Calculations on FeUSi2 [Immm, orthorhombic] with r²SCAN yield a volume per atom of 16.3 Å³ per atom.
Calculations on SnLa3Na3Ge2 [P-62m, hexagonal] with r²SCAN yield a volume per atom of 27.9 Å³ per atom.
With r2SCAN+rVV10, we obtain for Cs2O [Pbcn] a volume per atom of 30.5 Å³ per atom. Experimentally, Cs2O (R-3m) has a volume of 33.10 Å³/atom (diffraction).
Calculations on Bi4Cd4La [C2/m, monoclinic] with r²SCAN yield a volume per atom of 33.8 Å³ per atom.
Calculations on Ni2La2O5 [Pbam, orthorhombic] with r²SCAN yield a volume per atom of 12.4 Å³ per atom.
Calculations on MoVLiO6 [Cm, monoclinic] with r2SCAN+U yield a volume per atom of 11.6 Å³ per atom.
With r2SCAN+rVV10, we obtain for InBeI4 [P222, orthorhombic] a volume per atom of 40.5 Å³ per atom.
Calculations on Al3CoZr2 [P63/mmc, hexagonal] with r²SCAN yield a volume per atom of 16.6 Å³ per atom.
With r²SCAN, we obtain for AlMnLiSb2 [P-4m2, tetragonal] a volume per atom of 26.0 Å³ per atom.
Calculations on MnCl2O8 [R-3, rhombohedral] with r2SCAN+U yield a volume per atom of 14.1 Å³ per atom.
Calculations on TiSrF6 [Fm-3m, cubic] with r2SCAN+U yield a volume per atom of 19.7 Å³ per atom.
Calculations on Mn8LiGe3 [Immm, orthorhombic] with r²SCAN yield a volume per atom of 13.0 Å³ per atom.